At the optB88-vdW level, the (110) surface of IrIn2 (space group Fm-3m) (6.7 Å film) (remark: doubtful: it includes the strain energy of another functional's geometry) shows a surface energy σ of 1.06 J/m2.
At the WC level, ordered TaMo0.75W0.25N (space group I4mm) shows a DOS near EF (about ±0.4 eV) of 0.239 states/eV per atom.
According to HSE06 hybrid DFT, an As_{Bi} center (site 2 of 2) in Bi4O11V2 (space group P-1) (site fraction 1/8) has a computed largest energy gap near the Fermi level of 3.456 eV and a computed HOMO-LUMO gap of 3.456 eV.
According to DFT-LDA, a neutral v_{Ca} center in CaO4S (space group I41/a) (periodic cell with 24 atoms) has a computed largest energy gap near the Fermi level of 6.016 eV and a computed HOMO-LUMO gap of 0.000 eV.
At the PET-OMat-S (machine-learned potential) level, CsI3Pb (space group Cmcm) shows an E_form of -1.17 eV per atom. In the lab, CsI3Pb (Pnma) shows a formation enthalpy of -538.9 kJ/mol, or -1.117 eV/atom (solution calorimetry in DMSO).
At the r2SCAN meta-GGA level, Li2ZnSiSeSTe2 (space group P1) shows a bulk modulus B of 38 GPa.
According to r2SCAN meta-GGA, ordered MgZr0.5Ti0.5O3 (space group R3) has a cell length a of 5.175 angstrom, a c of 27.99 angstrom, a mass per unit volume of 4.354 g/cm³, a mean NN distance of 1.968 angstrom and an avg. distance from Zr to its 6 NNs of 2.109 angstrom.
At the r2SCAN meta-GGA level, Mg2Pb3S3Se2 (11-20) (space group R-3m) (6.0-Å-thick slab) shows a CBM depth below vacuum of 4.22 eV.
At the N12 level, Ba2Nb4O15Sr3 (space group P3m1) (remark: doubtful: it includes the strain energy of another functional's geometry) shows an energy of mixing ΔE_mix (reference states: Ba5Nb4O15 and Sr5Nb4O15, both in space group P-3m1) of 3.634 meV/atom.
At the PET-OMAD-S (machine-learned potential) level, a neutral v_{As} center (site 2 of 2) in Al4As3N (space group C2) (48-atom simulation cell, with respect to the elemental phases) shows an energy of formation of 1.15 eV.
At the r2SCAN meta-GGA level, Ga3GePd2Y3 (space group P-62m) shows a cell length a of 7.406 angstrom, a c of 3.798 angstrom, a mass per unit volume of 7.008 g/cm³, a mean NN distance of 2.800 angstrom and a closest atom–atom distance of 2.734 angstrom.
At the HSE12 level, Ge substituting for Pt in CoPt3 (space group Pm-3m) (1 in 24) shows a DOS near EF (about ±0.4 eV) of 0.425 states/eV per atom, a spin polarisation near the Fermi level of 1.07 %, a cell spin magnetic moment of 24.74 μ_B and a maximum spin magnetic moment on a single atom of 2.555 μ_B.
At the HISS level, InMg3Zn2 (110) (space group P4/mmm) (4.6-Å-thick slab) (remark: doubtful) shows a DOS near EF (about ±0.2 eV) of 0.450 states/eV per atom.
According to r2SCAN meta-GGA, Au8Rh (001) (space group I4/mmm) (8.1-Å-thick slab) has a mean NN distance of 2.819 angstrom, a geometric slab thickness excluding atomic radii of 6.221 angstrom and a closest atom–atom distance of 2.804 angstrom.
According to r2SCAN meta-GGA, neutral vanadium on the Hf site (site 2 of 2) in Hf2O8TiV (space group Pmmm) (periodic cell with 36 atoms) has a cell spin magnetic moment of 4 μ_B and a maximum spin magnetic moment on a single atom of 1.003 μ_B.
At the GGA-PBEsol level, the (100) surface of VW2GeSi5 (space group Fmm2) (6.8 Å film) shows a computed Eg of 0.00 eV.